Simulation summary

Within PBEsol+DMFT, La2TiZnAs2O2 (space group P-4m2, no. 115) (constrained to the La2TiZnSb2O2 lattice) is found to have a maximum dynamically screened moment of a d shell in the paramagnetic state of 0.679 μB, a maximum equal-time d-shell moment of 1.744 μB and a quasiparticle mass enhancement of 1.489. Fe7Mn (space group Cmmm, no. 65) was studied in PBEsol, where its volume equals 10.8 Å^3/atom. YAlTa2O8 (space group I-4, no. 82) was studied in r2SCAN, where its volume equals 10.8 Å^3/atom. Within PBEsol, CaInBr3 (space group Pnma) is found to have a volume of 31.6 Å^3/atom. Co3Fe2Pt (space group P3m1, no. 156) was studied in PBEsol, where its lowest zone-centre optic mode frequency (negative when imaginary) equals 47.57 cm-1. Au7Ag2In2 (space group C2/m, no. 12) (-0.5% uniaxial deformation along [001]) was studied in PBEsol, where its electronic DOS in a window of about ±0.4 eV centered on the Fermi energy equals 0.320 states/eV per atom. Ca2LaRuO6 (space group C2/m) was studied in HSE06, where its volume equals 13.8 Å^3/atom. Hf3B2N (space group P-3m1, no. 164) (+2.4% uniaxial deformation along [0001]) was studied in r2SCAN+SOC, where its electronic DOS in a window of about ±0.2 eV centered on the Fermi energy equals 0.321 states/eV per atom. Zr8Cr (space group I4/mmm, no. 139) was studied in r2SCAN+rVV10, where its calculated E_gap equals 0.00 eV. Within HSE06+D3, TiPt2S2Se4 (space group Cm, no. 8) is found to have a calculated E_gap of 1.05 eV. Within PBEsol+DMFT, NbCo4Ti5 (space group P4/mmm, no. 123) (at 9 gigapascals) is found to have a maximum dynamically screened moment of a d shell in the paramagnetic state of 0.436 μB, a maximum equal-time d-shell moment of 1.752 μB and a quasiparticle mass enhancement of 1.505. scandium oxyfluoride (space group Pmmn, no. 59) was studied in vdW-DF-cx, where its volume equals 11.7 Å^3/atom. As measured, ScOF (P21/c) has a volume of 11.46 Å³/atom (diffraction). Within PBEsol, Y3HfO (space group Pm-3m, no. 221) is found to have a bulk elastic modulus of 84 GPa. CrRh3 (space group Pm-3m, no. 221) was studied in r2SCAN, where its magnetization M equals 0.44 μ_B/atom. Within HLE17, AuGa4Sb (space group R-3m, no. 166) (constrained to the AuSn4Sb lattice) is found to have an electronic DOS in a window of about ±0.2 eV centered on the Fermi energy of 0.503 states/eV per atom. CsZn4As3 (space group P4/mmm, no. 123) was studied in PBEsol, where its electronic DOS in a window of about ±0.2 eV centered on the Fermi energy equals 0.066 states/eV per atom.